Computed values

r2SCAN+rVV10 run on Zn2AsCl (I-42d) finished: formation energy = -0.61 eV per atom
r2SCAN run on ThLa3Si8 (P6/mmm) finished: bulk modulus = 89 GPa
r2SCAN+rVV10 run on Hg2Ba3KSb2O12 (Pn-3m) finished: spin polarisation of the current, negative for the minority spin = 0.00 %, root-mean-square Fermi velocity = 3.29 10⁵ m/s, lowest plasma frequency of any direction = 2.68 eV, resistivity times mean free path = 24.2 10⁻¹⁶ Ω m², resistivity times mean free path, along the best axis = 24.2 10⁻¹⁶ Ω m², resistivity times mean free path, along the worst axis = 24.2 10⁻¹⁶ Ω m²
Meep, on r2SCAN+rVV10 with the gap of G0W0@r2SCAN run on ZnB2Se4 (Pban), gap: G0W0, wavelength: 532, pitch: 239, height: 266 finished: efficiency of a flat lens's zone at 532 nm = 46 %
r2SCAN+rVV10 run on Si3C13 (P2) finished: width of the hyperbolic range of photon energy = 0.43 eV, chroma C* = 9, lightness L* = 59, redness a* = -5, yellowness b* = -8, least plasma energy over polarisations = 0.86 eV
r2SCAN run on Zn2Ni4CoSi8 (I4/m) finished: volume = 13.1 Å³ per atom
phonons alone in r2SCAN, at 300 K run on YRhAl5 (P4/mmm), spin-orbit: if heavy finished: phonon-limited resistivity at 300 K = 11.31 μΩ cm, mean free path of electrons at 300 K in r2SCAN, with any correction for spin-orbit coupling = 15.7 nm
r2SCAN, quasi-harmonic to first order run on Fe24Zr5 (I-43m) finished: mean linear thermal expansion at 300 K by r2SCAN = 8.9 10⁻⁶/K, mean linear thermal expansion from 300 to 1000 K by r2SCAN = 9.2 10⁻⁶/K, mean Grüneisen parameter at 300 K by r2SCAN = 1.34, thermal pressure coefficient at 300 K by r2SCAN = 3.84 MPa/K
HSE06 run on 3R-GaCuO2 finished: highest vibration at Γ, without the longitudinal shift, in HSE06 = 729 cm⁻¹, strength of the strongest infrared line in HSE06 = 1385 km/mol per formula unit, strength per volume of all the infrared lines in HSE06 = 47.57 km/mol per Å³, share of the strongest infrared line in the strength of all, in HSE06 = 66 %, frequency of the strongest infrared line in HSE06 = 379 cm⁻¹; vs experiment: highest zone-centre phonon 729 cm⁻¹ (rhombohedral delafossite, Raman spectroscopy)
r2SCAN+rVV10 run on Pr3CaTe4 (Pm-3m) finished: width of the clear window above the lowest plasmon = 0.00 eV, width of the hyperbolic range of photon energy = 0.00 eV, chroma C* = 24, lightness L* = 37, redness a* = 14, yellowness b* = -20
r2SCAN+rVV10 run on TlGeTe2 (Pbam) finished: formation energy = -0.16 eV per atom
HSE06 run on Cd4AsI5 (P3m1) finished: calculated band gap = 0.29 eV